| crystal | space group | system | method | average volume per atom [Å³/atom] | measured |
|---|---|---|---|---|---|
| Cd2 Hg1 S1 Se1 Te1 | C2, no. 5 | - | r2SCAN+D3(BJ) | 29.2 | - |
| Ag1 Cs1 Cu3 K3 | Pmm2, no. 25 | - | PET-OMAD-S (machine-learned potential) | 33.3 | - |
| chalcopyrite ZnSnAs2 | I-42d | -2.4% uniaxial strain along [001] | vdW-DF2 | 28.6 | unstrained ZnSnAs2 (I-42d): volume = 25.04 Å³/atom (diffraction) |
| Cu3 Ir4 Si2 | P3̄m1, no. 164 | - | HSE06 | 12.6 | - |
| Ag1 Cu3 Pt2 | P3m1, no. 156 | - | r2SCAN-L | 14.2 | - |
| TiFeCoSi | I-4m2 | - | PET-OMat-S (machine-learned potential) | 11.7 | - |
| Rh3 W1 | Pm3̄m, no. 221 | - | r²SCAN | 14.1 | Rh3 W1 (P63/mmc): volume = 14.00 Å³/atom (diffraction) |
| S5 Sn4 | I4/m, no. 87 | (110) plane strained biaxially by -1.2% | HSE06 | 24.1 | - |
| GeAsSe | C2/m | - | rVV10 | 25.9 | GeAsSe (Pnna): volume = 24.94 Å³/atom (diffraction) |
| tungsten trioxide | P4̄2₁m, no. 113 | (100) plane strained biaxially by -2.25% | TM | 13.6 | unstrained WO3 (P21/c): volume = 13.22 Å³/atom (diffraction) |
| Cu | Fm-3m | - | HSE06 | 11.9 | volume = 11.81 Å³/atom (diffraction) |
| Co2 Cu1 Ti2 | Immm, no. 71 | - | EAM (force field) | 14.4 | - |
| AlBAs2 | P-4m2 | +1.6% uniaxial strain along [001] | MS2 | 18.2 | - |
| O2 S2 Sb4 Se1 Te1 | Cm, no. 8 | - | r2SCAN+D3(BJ) | 23.9 | - |
| In5 Ir1 Zr1 | P4/mmm, no. 123 | - | PBEsol | 21.4 | - |
| B3P2Sb | P3m1 | -0.5% biaxial strain in the (0001) plane | PET-OMat-S (machine-learned potential) | 13.8 | - |